GaTa2Se2 (space group R-3m, No. 166), -0.75% biaxial strain in the (0001) plane by r²SCAN+D3(BJ) -> D(E) averaged from about 0.2 eV below to about 0.2 eV above EF 0.426 states/eV per atom, strain energy 1.349 meV per atom, mean in-plane stress (negative in compression) -1.391 GPa
KNaBeGeCl6 (space group R3) by DD-r²SCANH -> computed bandgap 7.13 eV
Pd6FeMg (space group P4/mmm, No. 123) by PBEsol -> cell volume per atom 14.4 Å³/atom
4Hb-tantalum(IV) selenide (space group P6_3/mmc, No. 194) by rev-vdW-DF2 -> cell volume per atom 21.7 Å³/atom; vs experimental value: volume 21.67 Å³/atom (diffraction)
ordered Mg0.5Cd0.5BeTe2 (space group P3m1, No. 156) by N12 -> heat of formation -0.29 eV atom⁻¹
InZnAsTe (space group R3m, No. 160) by LDA (remark: doubtful: the gap is so narrow that the bands may be inverted) -> hole effective mass mh* harmonically averaged over directions 0.392 m_e
Ge2Ga2S5 (space group P-3m1, No. 164), -2.4% biaxial strain in the (0001) plane by r²SCAN+rVV10 -> D(E) averaged from about 0.2 eV below to about 0.2 eV above EF 0.129 states/eV per atom, strain energy 10.57 meV per atom, mean in-plane stress (negative in compression) -3.927 GPa
InScC3N6 (space group Cm, No. 8) by HSE06+BSE -> binding energy of the first direct exciton 0.593 eV, optical gap (lowest bright exciton) 2.556 eV